Simulation summary

Cd$_{5}$ZnTe$_{3}$SSe$_{2}$ in Cm by PBEsol → bulk modulus B$_{0}$ 48 GPa
Sn$_{4}$S$_{7}$Te in R3m by r2SCAN → m$_{e}$* 0.38 m_e
CaLaAu$_{2}$ in Fm$\bar{3}$m by HSE06 → near-Fermi-level density of states (DOS, window half-width ≈ 0.2 eV) 0.625 states/eV per atom, mean Fermi velocity ⟨v$_{F}$⟩ 5.946 10⁵ m/s
YRhIn2 in Cmcm by r2SCAN (remark: without LO-TO splitting) → highest phonon wavenumber at q = 0 (without LO–TO splitting) 179 cm⁻¹
Cd3SeSTe in C2221 by r²SCAN+D4 → m$_{e}$* 0.11 m_e
α-quartz GeO$_{2}$, [1$\bar{1}$00], [11$\bar{2}$0] shear strain component = +2.25% by GW (G0W0 from r²SCAN) → calculated band gap 6.50 eV [expt.: unstrained GeO2 (hexagonal, quartz type, P3121): band gap 6.6 eV]
Rb$_{3}$ScBr$_{6}$ in R$\bar{3}$ by DSH → calculated band gap 7.23 eV
InN, (10$\bar{1}$0)-plane biaxial strain: -4.5%, cell clamped out of plane by HSE06 → calculated minimum direct band gap 0.985 eV [expt.: unstrained InN (P63mc): band gap 0.7 eV (photoluminescence)]
Ta$_{5}$Au in P2/m by HSEsol → cell volume per atom 17.4 Å3/atom
ScIn$_{4}$N$_{5}$ in I4/m by PBEsol (remark: doubtful) → relative permittivity ε$_{r}$ (electronic contribution, averaged over directions) 9.905, directionally averaged long-wavelength refractive index 3.147
LaCO3F in P-62m, +1.2% shear strain between [0001] and [11-20] by r2SCAN → total (electronic + ionic) dielectric constant 13.0
MgHgZn$_{2}$Se$_{4}$ in I$\bar{4}$2m by SevenNet-0 (machine-learned potential) → bulk modulus B$_{0}$ 50 GPa